DFT results

formula  space group  system  measured  method  remark  result
Ni5PbAs  P4/mmm  on the lattice of Ni5GeAs  -  HSE06  -  calculated band gap 0.00 eV
ZrTiSn2S8  C2/m  -  -  r2SCAN  -  mean distance from the Ti site to its 6 nearest neighbours 2.464 Å
CrAs2Se6  R3  on the lattice of CrP2Se6  -  sX-LDA  -  calculated band gap 0.00 eV
Mn2CSb  P63/mmc  -  -  rev-vdW-DF2  -  magnetic moment 1.04 μB/atom
BAl3As2P2  Pm  -  -  SevenNet-0 (machine-learned potential)  -  lowest optical phonon at the zone centre (negative if imaginary) 77.83 cm⁻¹
Sc2W2BC2  P1  +1.6% biaxial strain in the (001) plane  -  HSE03  -  calculated band gap 0.00 eV
perovskite cadmium titanium oxide  Pnma  -  band gap 2.8 eV (powder, diffuse reflectance)  M08-SO  -  calculated band gap 7.02 eV
Ti4Ta4TeSe3  I4mm  -  -  HSE06+D3(BJ)  -  density of states within about 0.4 eV of the Fermi level 0.416 states/eV per atom
PbSbSe2I  C2/m  -  -  GLLB-SC  -  calculated smallest direct gap 1.840 eV
MgCd3SeTe3  Amm2  -  -  PET-MAD-S 1.6 (machine-learned potential)  -  shear modulus (Hill average) 12.80 GPa; Young's modulus (Hill average) 34.64 GPa; Poisson's ratio (Hill average) 0.353; longitudinal speed of sound in a polycrystal 3.307 km/s; transverse speed of sound in a polycrystal 1.577 km/s; elastic Debye temperature 164.3 K
Cs3VO2S2  Imm2  -  -  PET-MAD-S 1.6 (machine-learned potential)  -  volume 31.6 Å³/atom
Lu4AsTe3  Cmmm  -  -  LDA  -  density of states within about 0.2 eV of the Fermi level 0.408 states/eV per atom
TlC4O2F2  P-1  -0.75% uniaxial strain along [010]  unstrained TlC4O2F2 (P-1): volume 13.59 Å³/atom (293 K, diffraction)  PBEsol  -  volume 13.7 Å³/atom
Hf4N3  C2/m  -  -  HSE06  without LO-TO splitting  highest zone-center phonon 573 cm-1
LiAuSe  Cmcm  -  -  PET-MAD-S 1.6 (machine-learned potential)  -  volume 24.8 Å³/atom
beta-cobalt  -  -  C12 160 GPa (298 K), C44 92 GPa (298 K), Poisson's ratio 0.337 (β (fcc), 298 K); Co (P63/mmc): longitudinal speed of sound 5.88 km/s (293 K), transverse speed of sound 3.04 km/s (polycrystal); Co (cubic close-packed (fcc), nanocrystalline, Fm-3m): ordered moment 1.8 μB (film, 21.6 nm, for Co, 300 K, SQUID magnetometry)  PBEsol  -  elastic constant C12 198.6 GPa; elastic constant C44 165.2 GPa; largest spin moment on one atom 1.618 μB; Poisson's ratio (Hill average) 0.296; longitudinal speed of sound in a polycrystal 6.492 km/s; transverse speed of sound in a polycrystal 3.497 km/s
TlYbSe2  P63/mmc  -  -  PET-OMat-S (machine-learned potential)  -  formation energy -1.37 eV/atom
FeIn2SnO6  R-3  spins ferromagnetic  -  PBEsol  -  density of states within about 0.4 eV of the Fermi level 0.382 states/eV per atom; spin polarisation near the Fermi level -91.76 %; largest spin moment on one atom 3.590 μB
SnGeSeTe  R-3m  R-3m order with 38% unlike pairs  -  SOGGA  doubtful: it includes the strain energy of another functional's geometry  formation energy -0.25 eV/atom
VNiGa  P63/mmc  -  -  PET-OMat-S (machine-learned potential)  -  formation energy -0.29 eV/atom
Cd2SnGeS6  R3  -  -  HSE06+D3(BJ)  -  calculated smallest direct gap 1.445 eV
InScGe2O7  C2/m  -  -  PBEsol  -  onset of strong absorption (10 per μm) 4.267 eV; reflectance at 589 nm 11.91 %; refractive index at 589 nm 2.054; extinction coefficient at 589 nm 0.000; refractive index at 193 nm 2.132; extinction coefficient at 193 nm 0.864
YZnAsO  P4/nmm  -  -  MACE-MPA-0 (machine-learned potential)  -  bulk modulus 90 GPa
Pb2AlNbO6  Fm-3m  +1.2% uniaxial strain along [110]  -  GLLB-SC  -  hole mass (harmonic mean over directions) 0.530 m_e